At the DFT (PBEsol) level, ordered SiSe<sub>0.5</sub>S<sub>1.5</sub> in No. 5 shows a ΔE<sub>f</sub> of -0.60 eV atom⁻¹. According to DFT (PBEsol), Zr<sub>3</sub>Sn in No. 194 has a ΔE<sub>f</sub> of -0.42 eV atom⁻¹. According to BEEF-vdW, RhPdZnGa in No. 99 has a ΔE<sub>f</sub> of -0.58 eV atom⁻¹. At the r2SCAN meta-GGA level, LiBaSrO<sub>6</sub>I in No. 146 (remark: doubtful) shows a ΔE<sub>f</sub> of -2.04 eV atom⁻¹. According to r2SCAN+D3(BJ), TiSnPtS<sub>6</sub> in No. 146 ((0001) biaxial strain, ε = -2.4%) has an ε<sub>zz</sub> (z normal to the (0001) plane) of 2.384 %. At the r2SCAN+rVV10 level, WTaTe<sub>4</sub> in No. 160 shows a volume per atom of 26.5 Å³ per atom. At the r2SCAN meta-GGA level, LiInSe2 in R-3m shows a calculated band-gap energy of 1.29 eV. In the lab, LiInSe2 (Pna21) shows a band gap of 2.83 eV (300 K, UV-vis-NIR transmission). At the HISS level, GeSiCSn in No. 9 (P = 10 GPa) shows a calculated lowest direct bandgap of 0.678 eV.